Compound  Space group  Case  Method  Remark  Result  expt.
triclinic Cd5Zn2Se3Te4  P1, no. 1  neutral Te vacancy (site 1 of 4), calculated in a cell of 28 atoms  evGW@r2SCAN  -  theoretical largest spacing between adjacent energy levels near the Fermi level 2.010 eV; theoretical occupied-unoccupied gap 2.010 eV  -
rhombohedral Ga4Al2N5P  R3, no. 146  -  DFT-r2SCAN  -  theoretical largest spacing between adjacent energy levels near the Fermi level 2.374 eV; theoretical occupied-unoccupied gap 2.374 eV  -
tetragonal ordered Mg0.2Cd0.8Se  I-4, no. 82  -  DFT-HSE06  -  theoretical largest spacing between adjacent energy levels near the Fermi level 1.885 eV; theoretical occupied-unoccupied gap 1.885 eV  -
orthorhombic InSnI3  Cmcm, no. 63  Br-for-I substitution (site 2 of 2), 1-in-18 replacement  DD-r2SCANH  -  theoretical largest spacing between adjacent energy levels near the Fermi level 2.616 eV; theoretical occupied-unoccupied gap 2.616 eV  -
tetragonal ordered PtS0.5Se0.5  P-4m2, no. 115  neutral Se vacancy, calculated in a cell of 32 atoms  DFT-HSE06  -  theoretical largest spacing between adjacent energy levels near the Fermi level 1.041 eV; theoretical occupied-unoccupied gap 1.041 eV  -
AgFeZr2F11  C2/m  Hf substituting for Zr, 1 in 4  DFT-HSE06  doubtful  theoretical largest spacing between adjacent energy levels near the Fermi level 3.803 eV  -
m-LaNbO4  -  Ag-for-Nb substitution, 1-in-4 replacement  SCAN+rVV10  -  theoretical largest spacing between adjacent energy levels near the Fermi level 2.509 eV; theoretical occupied-unoccupied gap 1.157 eV  undoped LaNbO4 (monoclinic fergusonite, C2/c): band gap 4.35 eV (powder, UV-vis diffuse reflectance)
cubic Mg2SiO4  Fd-3m, no. 227  -  DFT-HSE06  -  theoretical largest spacing between adjacent energy levels near the Fermi level 7.005 eV; theoretical occupied-unoccupied gap 7.005 eV  Mg2SiO4 (forsterite, Pnma): band gap 7.8 eV
tetragonal Sr2H2BrI  P4mm, no. 99  neutral I on the Br site, calculated in a cell of 24 atoms  DFT-HSE06  -  theoretical largest spacing between adjacent energy levels near the Fermi level 4.312 eV; theoretical occupied-unoccupied gap 4.312 eV  -
triclinic ordered In0.25Al0.75P0.75As0.25  P1, no. 1  -  DFT-PBEsol  -  theoretical largest spacing between adjacent energy levels near the Fermi level 1.392 eV; theoretical occupied-unoccupied gap 1.392 eV  -
monoclinic CdGa2Se2Te2  C2, no. 5  Bi-for-Te substitution, 1-in-10 replacement  GW (G0W0@r2SCAN)  -  theoretical largest spacing between adjacent energy levels near the Fermi level 0.802 eV; theoretical occupied-unoccupied gap 0.802 eV  -
trigonal Y2SSeH2  P-3m1, no. 164  neutral H vacancy, calculated in a cell of 54 atoms  DFT-r2SCAN  -  theoretical largest spacing between adjacent energy levels near the Fermi level 1.613 eV; theoretical occupied-unoccupied gap 0.707 eV  -
Al6P3AsSb2  P3m1  -  DFT-r2SCAN  -  theoretical largest spacing between adjacent energy levels near the Fermi level 0.521 eV; theoretical occupied-unoccupied gap 0.521 eV  -
monoclinic CsGaSe2  C2/c, no. 15  neutral Ga vacancy, calculated in a cell of 32 atoms  r2SCAN+D3(BJ)-ATM  -  theoretical largest spacing between adjacent energy levels near the Fermi level 1.822 eV; theoretical occupied-unoccupied gap 0.144 eV  -
tetragonal ordered Na0.5Li0.5BaH3  P4/mmm, no. 123  Ca-for-Na substitution, 1-in-4 replacement  DFT-r2SCAN  -  theoretical largest spacing between adjacent energy levels near the Fermi level 2.625 eV; theoretical occupied-unoccupied gap 0.000 eV  -
orthorhombic Pb6SSe3Te2  Pmm2, no. 25  Sn-for-Pb substitution (site 2 of 6), 1-in-12 replacement  DSH  -  theoretical largest spacing between adjacent energy levels near the Fermi level 0.543 eV; theoretical occupied-unoccupied gap 0.543 eV  -
trigonal BaV2F6  P-31m, no. 162  neutral F vacancy, calculated in a cell of 27 atoms  DFT-HSE06  not the ground state  theoretical largest spacing between adjacent energy levels near the Fermi level 2.244 eV; theoretical occupied-unoccupied gap 2.244 eV; net μ_spin per cell 19 μ_B; maximum spin magnetic moment on a single atom 2.500 μ_B  -
orthorhombic YSc2In3N6  Pmm2, no. 25  neutral Sc on the In site (site 3 of 3), calculated in a cell of 24 atoms  DD-RSH-CAM  -  theoretical largest spacing between adjacent energy levels near the Fermi level 2.377 eV; theoretical occupied-unoccupied gap 2.377 eV  -
trigonal Ge2Si  P-3m1, no. 164  P-for-Si substitution (next to 3 Ge and 1 Si), 1-in-12 replacement  DFT-HSE06  -  theoretical largest spacing between adjacent energy levels near the Fermi level 0.667 eV; theoretical occupied-unoccupied gap 0.000 eV  -
tetragonal BeZn3S4  I-42m, no. 121  B-for-Zn substitution (site 1 of 2), 1-in-15 replacement  DFT-HSE06  doubtful: a missing or small moment may come from starting with too little spin, or none  theoretical largest spacing between adjacent energy levels near the Fermi level 3.833 eV; theoretical occupied-unoccupied gap 0.000 eV  -
monoclinic ordered In0.2Ga0.2Al0.6N  Cm, no. 8  C-for-N substitution (next to 2 Al, 1 Ga and 1 In), 1-in-15 replacement  DFT-HSE06  -  theoretical largest spacing between adjacent energy levels near the Fermi level 1.793 eV; net μ_spin per cell 1 μ_B; maximum spin magnetic moment on a single atom 0.400 μ_B  -
monoclinic Zn6S5Se  Cm, no. 8  neutral H interstitial, calculated in a cell of 36 atoms  vdW-DF2  doubtful: the moment doesn't fit the electron count, so bands are partly filled on this k-mesh  theoretical largest spacing between adjacent energy levels near the Fermi level 1.003 eV; theoretical occupied-unoccupied gap 0.000 eV  -
trigonal Ga5AlP5As  P3m1, no. 156  Si-for-P substitution (site 1 of 5), 1-in-15 replacement  DFT-PBEsol  -  theoretical largest spacing between adjacent energy levels near the Fermi level 0.876 eV; theoretical occupied-unoccupied gap 0.000 eV  -
tetragonal K2CaCdSb2  P-4m2, no. 115  Bi-for-Cd substitution, 1-in-4 replacement  DFT-r2SCAN  doubtful: the moment doesn't fit the electron count, so bands are partly filled on this k-mesh  theoretical largest spacing between adjacent energy levels near the Fermi level 0.215 eV; theoretical occupied-unoccupied gap 0.000 eV  -
monoclinic Y3Sc2Al2N7  C2/m, no. 12  -  DFT-HSE06  -  theoretical largest spacing between adjacent energy levels near the Fermi level 1.074 eV; theoretical occupied-unoccupied gap 1.074 eV  -
triclinic AgAuS2  P-1, no. 2  Cd-for-Ag substitution, 1-in-9 replacement  DFT-HSE06  -  theoretical largest spacing between adjacent energy levels near the Fermi level 0.364 eV  -
trigonal InSiTe3  P-31m, no. 162  Co-for-Te substitution, 1-in-18 replacement  DFT-HSE06  -  theoretical largest spacing between adjacent energy levels near the Fermi level 0.336 eV; theoretical occupied-unoccupied gap 0.336 eV; net μ_spin per cell 1 μ_B; maximum spin magnetic moment on a single atom 1.806 μ_B  -
tetragonal ordered Cs0.5Rb0.5CaBi  P4mm, no. 99  neutral Ca vacancy, calculated in a cell of 24 atoms  RS-DDH  -  theoretical largest spacing between adjacent energy levels near the Fermi level 0.498 eV; net μ_spin per cell 2 μ_B; maximum spin magnetic moment on a single atom 0.282 μ_B  -
orthorhombic EuHgGeSe4  Ama2, no. 40  -  DFT-HSE06  -  theoretical largest spacing between adjacent energy levels near the Fermi level 1.244 eV; theoretical occupied-unoccupied gap 1.244 eV; maximum spin magnetic moment on a single atom 6.946 μ_B  band gap 1.97 eV (UV-vis-NIR diffuse reflectance)
tetragonal TlCuMnSe2  I-4m2, no. 119  Bi-for-Mn substitution, 1-in-5 replacement  HISS  not the ground state  theoretical largest spacing between adjacent energy levels near the Fermi level 1.010 eV; theoretical occupied-unoccupied gap 1.010 eV; net μ_spin per cell 19 μ_B; maximum spin magnetic moment on a single atom 4.524 μ_B  -
monoclinic CaCuF5  C2/c, no. 15  O-for-F substitution (site 1 of 3), 5% O doping  DFT-HSE06  not the ground state; doubtful: the run may have ended in a false, metastable or unconverged electronic or spin state  theoretical largest spacing between adjacent energy levels near the Fermi level 1.226 eV; theoretical occupied-unoccupied gap 1.226 eV; net μ_spin per cell 7 μ_B; maximum spin magnetic moment on a single atom 1.329 μ_B  -
trigonal Cd5HgS2Se4  P3, no. 143  Sb-for-S substitution (next to 3 Cd and 1 Hg), 16.7% Sb doping  DFT-HSE06  -  theoretical largest spacing between adjacent energy levels near the Fermi level 0.704 eV; theoretical occupied-unoccupied gap 0.000 eV; net μ_spin per cell 1 μ_B; maximum spin magnetic moment on a single atom 0.267 μ_B  -